DFT results

## TiNb$_3$Ir$_8$ in P$\bar{4}$m2, No. 115
LDA results
electronic DOS in a window of about ±0.4 eV centered on the Fermi energy: 1.241 states/eV per atom

## In in C2/m, No. 12
WC results
electronic DOS in a window of about ±0.4 eV centered on the Fermi energy: 0.472 states/eV per atom

## pyrochlore Gd$_2$Mo$_2$O$_7$, uniaxially strained by +1% along [001], zero transverse strain
PBEsol results
electronic DOS in a window of about ±0.4 eV centered on the Fermi energy: 0.512 states/eV per atom
spin polarisation in the vicinity of the Fermi level: 13.29 %
largest atomic spin magnetic moment: 6.797 Bohr magnetons
elastic strain energy: 0.996 meV atom⁻¹
uniaxial stress (tension positive): 3.049 GPa
lab value: unstrained Gd2Mo2O7 (Fd-3m): ordered moment = 5.7 μB (for Gd, 1.7 K, neutron powder diffraction)

## MgCr4S8 in R3m, +1.5% uniaxial strain along [11-20]
PBE results
remark: doubtful: the average over energy may be far from the value at the Fermi level itself, and can even change the other way
electronic DOS in a window of about ±0.4 eV centered on the Fermi energy: 0.390 states/eV per atom